Task: estimate the r2SCAN result for NaKInGaF6 (F-43m) (+3% shear strain between [001] and [110]).
Answer: theoretical direct gap Eg,dir 4.491 eV

Task: estimate the TASK result for MgCdSn2P2As2 (P1, triclinic) (uniaxially strained by -1.5% along [100]).
Answer: theoretical direct gap Eg,dir 1.565 eV

Q: What does DD-PBE0+SOC give for VS2IBr (P-1, triclinic)?
A: The theoretical direct gap Eg,dir is 1.824 eV.

Task: estimate the HSE06 result for Rb2SnTeO6 (R3, rhombohedral) (fixed K2SnTeO6 cell).
Answer: theoretical direct gap Eg,dir 4.682 eV

Task: estimate the PBEsol result for Sr2AuBiO6 (C2/m) (-0.8% biaxial strain in the (010) plane).
Answer: theoretical direct gap Eg,dir 1.584 eV

Q: What does HSE06 give for LiLuC2O6 (R-3)?
A: The theoretical direct gap Eg,dir is 7.103 eV.

As measured, Si0.2Ge0.8 (hexagonal (lonsdaleite, 2H) random alloy, P63/mmc) has a band gap of 0.57 eV (nanostructure, 4 K, photoluminescence).
Task: estimate the HSE06 result for Ge4Si (C2/m).
Answer: theoretical direct gap Eg,dir 1.369 eV

Task: estimate the HSE06 result for SnSi7 (I-42m, tetragonal) (-3% (001) biaxial strain).
Answer: theoretical direct gap Eg,dir 1.269 eV

Task: estimate the PBEsol result for Sr2ZnO3 (Pnma, orthorhombic) (-1% (100) biaxial strain).
Answer: theoretical direct gap Eg,dir 2.762 eV

When unstrained SiO2 (P42/mnm) is measured, the optical gap is 8.75 eV (single crystal, 290 K, optical absorption threshold).
Q: What does HSE06 give for SiO2 (C2) (-1.6% biaxial strain in the (010) plane)?
A: The theoretical direct gap Eg,dir is 7.556 eV.

Q: What does HSE06 give for AuSbO4 (C2/c, monoclinic)?
A: The theoretical direct gap Eg,dir is 3.751 eV.

In the lab, unstrained BaNb2O6 (C2221) shows a band gap of 3.84 eV (powder, diffuse reflectance).
Q: What does HISS+SOC give for barium metaniobate (BaNb2O6) (C2/m, monoclinic) (uniaxially strained by -0.8% along [001])?
A: The theoretical direct gap Eg,dir is 6.015 eV, the strain-induced change in total energy is 0.421 meV per atom and the applied uniaxial stress (σ > 0 for tension) is -1.093 GPa.

Task: estimate the HSEsol result for PtSeBr2 (P21/m).
Answer: theoretical direct gap Eg,dir 2.079 eV

Q: What does RS-DDH give for RbAg3Te2 (P-3m1, trigonal) (+1.6% (0001) biaxial strain)?
A: The theoretical direct gap Eg,dir is 3.216 eV.

Task: estimate the HSE06 result for BeZn3S3Te (P3m1, trigonal).
Answer: theoretical direct gap Eg,dir 1.294 eV and directionally averaged hole effective mass (harmonic mean) 0.311 m0

In experiments on In0.5Ga0.5N (alloy, wurtzite, P63mc), the band gap is 1.75 eV (film, 295 K, optical absorption).
Q: What does DD-RSH-CAM give for InGaN2 (I-42d)?
A: The theoretical direct gap Eg,dir is 1.257 eV.

Task: estimate the B3PW91 result for AuVO3 (Cm).
Answer: theoretical direct gap Eg,dir 2.904 eV

When unstrained GaAs (zincblende, F-43m) is measured, the band gap is 1.4 eV.
Task: estimate the MS1 result for WZ gallium(III) arsenide ((11-20)-plane biaxial strain: -1.5%, cell clamped out of plane).
Answer: theoretical direct gap Eg,dir 0.845 eV

Task: estimate the TASK result for Mg3ZnS3Te (R3m, rhombohedral).
Answer: theoretical direct gap Eg,dir 3.481 eV

Q: What does GW (G0W0 from r2SCAN) give for CaZrCl6 (Fm-3m)?
A: The theoretical direct gap Eg,dir is 6.214 eV.

Task: estimate the HSE06+D3(BJ) result for ZrSeS (P2/m, monoclinic).
Answer: theoretical direct gap Eg,dir 1.398 eV

In the lab, CdTe (P63mc) shows a band gap of 1.47 eV (film, UV-Vis absorption).
Q: What does r2SCANh+SOC give for wurtzite cadmium(II) telluride (+2% (11-20) biaxial strain)?
A: The theoretical direct gap Eg,dir is 1.299 eV, the strain-induced change in total energy is 5.572 meV per atom and the average in-plane stress (σxx + σyy)/2 (tensile > 0) is 1.277 GPa.

Q: What does r2SCAN+D3(BJ) give for PtGe3S4Se2Te2 (P1)?
A: The theoretical direct gap Eg,dir is 0.416 eV.

Q: What does HSEsol give for Mg3CdS4 (P-43m, cubic)?
A: The theoretical direct gap Eg,dir is 3.726 eV.